rev-vdW-DF2 predicts that ZrTiNi2Ge4 [P4mm] (at 20 GPa) has a calculated band gap of 0.00 eV.
PBEsol predicts that trigonal Y3Sb2S [P-3m1, no. 164] has a lowest optical phonon at the zone centre (negative if imaginary) of 88.80 cm⁻¹, a resistivity from phonons at 300 K (in the basal plane) of 31.35 μΩ cm, a resistivity from phonons at 300 K (along c) of 56.69 μΩ cm, an electron-phonon coupling constant λ of 0.314 and an electrons' mean free path at 300 K of 7.756 nm.
HSE06 gives monoclinic Zr2CuPdAl2 [C2/m, no. 12] (remark: doubtful: the cells may be in different spin or electronic states, so their differences needn't come from the stated change) an energy of mixing from ZrCuAl and ZrPdAl in the Imma structure of -15.48 meV/atom.
MACE-MPA-0 (machine-learned potential) predicts that AlIn2BNP3 [Cm] has a shear modulus (Hill average) of 24.87 GPa, a Young's modulus (Hill average) of 66.26 GPa, a highest zone-centre vibration of the computed cell of 705.1 cm⁻¹, an energy of mixing from Al3BNP3 and In3BNP3 in the Cm structure of -24.35 meV/atom, a Poisson's ratio (Hill average) of 0.332 and a longitudinal speed of sound in a polycrystal of 4.849 km/s.
r2SCAN gives Ba3As2Bi [P-62m] a calculated band gap of 0.34 eV.
PBEsol+SOC predicts that orthorhombic Co2InB2 [Cmmm, no. 65] has a density of states within about 0.4 eV of the Fermi level of 0.521 states/eV per atom.
r2SCAN gives tetragonal MnRh2Al3 [P4/mmm, no. 123] (under biaxial strain of +3% in the (110) plane) a density of states within about 0.2 eV of the Fermi level of 0.301 states/eV per atom, a spin polarisation near the Fermi level of -20.15 %, a largest spin moment on one atom of 3.205 μB, an energy relative to the unstrained cell of 20.35 meV/atom and a mean in-plane stress, positive in tension of 7.485 GPa.
r2SCAN predicts that rhombohedral Na7BiO6 [R3, no. 146] has a volume of 13.6 Å³/atom.
HSE06 gives tetragonal VPdGa2 [P4/mmm, no. 123] a lowest optical phonon at the zone centre (negative if imaginary) of 99.22 cm⁻¹.
evGW0@r2SCAN gives CsZnTlF4 [I4mm] a calculated smallest direct gap of 7.493 eV.
rVV10 gives trigonal Ga8TeSe7 [P3m1, no. 156] (uniaxial strain ε = +0.75% along [11-20]) an energy relative to the unstrained cell of 0.339 meV/atom and a uniaxial stress, positive in tension of 0.543 GPa.
PBEsol+DMFT predicts that cubic VMnAl2 [F-43m, no. 216] (uniaxial strain ε = -1% along [110]) has a largest lasting moment of a d shell in the paramagnet of 0.061 μB and a largest instantaneous moment of a d shell of 1.938 μB.
HSE06 predicts that trigonal CaSn2Se3 [P-3m1, no. 164] (remark: without LO-TO splitting) has a highest zone-center phonon of 211 cm-1.
r2SCAN gives Heusler Co2MnSb (under an applied pressure of 3 GPa) a lowest optical phonon at the zone centre (negative if imaginary) of 205.4 cm⁻¹.
PET-OMat-S (machine-learned potential) gives rhombohedral TiNb3Ru [R3m, no. 160] a formation energy of -0.17 eV/atom.
r2SCAN gives monoclinic Sr2Sn2AsP [Pm, no. 6] a calculated band gap of 0.00 eV.
LDA predicts that Rb2TlPO4 [Imm2] has a volume of 17.7 Å³/atom.
OFR2 predicts that AuP [Imma] has a formation energy of -0.10 eV/atom.
LDA predicts that B1 ScS (uniaxial strain ε = +1.2% along [110]) has a volume of 16.6 Å³/atom. Experiment gives unstrained ScS (Fm-3m) a volume of 17.23 Å³/atom (diffraction).
optPBE-vdW gives tetragonal TaMoRu4Pt2 [I4/mmm, no. 139] a calculated band gap of 0.00 eV.
PET-OMAD-S (machine-learned potential) gives PdCu2In [P4/mmm] a shear modulus (Hill average) of 44.75 GPa, a Young's modulus (Hill average) of 120.9 GPa, an elastic constant C11 of 176.2 GPa, an elastic constant C12 of 123.3 GPa, an elastic constant C13 of 115.7 GPa and an elastic constant C33 of 157.9 GPa.
PET-OMat-S (machine-learned potential) predicts that tetragonal Be2ZnSe2Te [I-4m2, no. 119] has an elastic constant C44 of 47.15 GPa, a Poisson's ratio (Hill average) of 0.240, a longitudinal speed of sound in a polycrystal of 4.770 km/s, a transverse speed of sound in a polycrystal of 2.788 km/s and an elastic Debye temperature of 332.8 K.
r2SCAN gives sinoite (Si2N2O) (-4.5% equibiaxial strain in (010), other strain components zero) a mean distance to the nearest neighbour of 1.642 Å, a shortest distance from Si to its first shell of neighbours of 1.609 Å and a longest distance from Si to its first shell of neighbours of 1.709 Å.
r2SCAN gives Hg2Zn2Se3Te [Cm] a mean distance from the Hg site to its 4 nearest neighbours of 2.679 Å.